CaGa4O7 [C2/c]
functional: hybrid DFT (HSE06)
calculated E<sub>g</sub>^dir: 4.48 eV

SrTi<sub>3</sub>O<sub>7</sub> [Cm]
functional: hybrid DFT (HSE06)
calculated E<sub>g</sub>^dir: 3.93 eV
calculated electronic band gap E<sub>g</sub> with SOC included: 3.74 eV

BaCe(O<sub>2</sub>)<sub>3</sub> [Pm-3]
functional: hybrid DFT (HSE06)
calculated E<sub>g</sub>^dir: 2.38 eV
calculated electronic band gap E<sub>g</sub> with SOC included: 2.30 eV

Zr<sub>2</sub>GeSeS<sub>4</sub> [P2<sub>1</sub>/m]
functional: hybrid DFT (HSE06)
calculated E<sub>g</sub>^dir: 1.14 eV
calculated electronic band gap E<sub>g</sub> with SOC included: 1.13 eV

HgGaS2Cl [Cmc21]
functional: hybrid DFT (HSE06)
calculated E<sub>g</sub>^dir: 2.22 eV

Sc3CH3F8 [Cm]
functional: hybrid DFT (HSE06)
calculated E<sub>g</sub>^dir: 4.76 eV

Th<sub>3</sub>Sb<sub>2</sub>F<sub>6</sub> [P-62m]
functional: r2SCAN+rVV10
calculated E<sub>g</sub>^dir: 0.81 eV

La<sub>3</sub>Sb<sub>5</sub>O<sub>12</sub> [I-43m]
functional: hybrid DFT (HSE06)
calculated E<sub>g</sub>^dir: 4.31 eV
calculated electronic band gap E<sub>g</sub> with SOC included: 4.30 eV

Sb<sub>4</sub>TeSe<sub>5</sub> [P2<sub>1</sub>/c]
functional: hybrid DFT (HSE06)
calculated E<sub>g</sub>^dir: 1.42 eV
calculated electronic band gap E<sub>g</sub> with SOC included: 1.19 eV

Zn<sub>5</sub>InGaO<sub>8</sub> [P2/m]
functional: hybrid DFT (HSE06)
calculated E<sub>g</sub>^dir: 2.76 eV

NaGa<sub>3</sub>O<sub>5</sub> [C2/m]
functional: hybrid DFT (HSE06)
calculated E<sub>g</sub>^dir: 4.27 eV
calculated electronic band gap E<sub>g</sub> with SOC included: 4.18 eV

TiP<sub>2</sub>O<sub>7</sub> (titanium pyrophosphate) [P2<sub>1</sub>/c]
functional: hybrid DFT (HSE06)
calculated E<sub>g</sub>^dir: 4.79 eV

ZnGa<sub>2</sub>GeN<sub>4</sub> [I-42m]
functional: hybrid DFT (HSE06)
calculated E<sub>g</sub>^dir: 3.00 eV
calculated electronic band gap E<sub>g</sub> with SOC included: 3.00 eV
calculated density: 6.10 g/cm³
decomposition energy (negative if stable): 9 meV atom⁻¹
expt.: ZnGa2GeN4 (alloy, P63mc): band gap 3.02 eV

HfZr<sub>3</sub>O<sub>8</sub> [P1]
functional: hybrid DFT (HSE06)
calculated E<sub>g</sub>^dir: 5.74 eV

Li<sub>5</sub>Ba<sub>6</sub>Cu<sub>5</sub>MgGe<sub>4</sub>Si<sub>2</sub>S<sub>24</sub> [P1]
functional: hybrid DFT (HSE06)
calculated E<sub>g</sub>^dir: 3.02 eV

defect pyrochlore thallium niobate
functional: hybrid DFT (HSE06)
calculated E<sub>g</sub>^dir: 2.03 eV

Li<sub>20</sub>Al<sub>4</sub>H<sub>7</sub>F<sub>25</sub> [R3]
functional: hybrid DFT (HSE06)
calculated E<sub>g</sub>^dir: 6.96 eV

PdPS (palladium phosphide sulfide) [Pbcn]
functional: r2SCAN+rVV10
calculated E<sub>g</sub>^dir: 1.21 eV
expt.: optical gap 1.38 eV (single crystal, 298 K, optical transmission)

LiAgSiS<sub>3</sub> [C222<sub>1</sub>]
functional: hybrid DFT (HSE06)
calculated E<sub>g</sub>^dir: 3.30 eV

RbKPbSnBr<sub>2</sub>Cl<sub>4</sub> [P-1]
functional: r2SCAN+rVV10
calculated E<sub>g</sub>^dir: 2.23 eV

Cu<sub>2</sub>W<sub>4</sub>O<sub>13</sub> [P-1]
functional: hybrid DFT (HSE06)
calculated E<sub>g</sub>^dir: 1.76 eV

CdBeS2 [Pca21]
functional: hybrid DFT (HSE06)
calculated E<sub>g</sub>^dir: 3.61 eV

Lu2YN3 [Immm]
functional: hybrid DFT (HSE06)
calculated E<sub>g</sub>^dir: 1.56 eV
calculated electronic band gap E<sub>g</sub> with SOC included: 0.90 eV

Sb<sub>2</sub>O<sub>3</sub> (antimony(III) oxide) [Fd-3m]
functional: DFT (r2SCAN)
calculated E<sub>g</sub>^dir: 3.85 eV
expt.: Sb2O3 (Pccn): optical gap 3.32 eV (taking the transition as direct, at an unstated temperature, by diffuse reflectance, on a powder)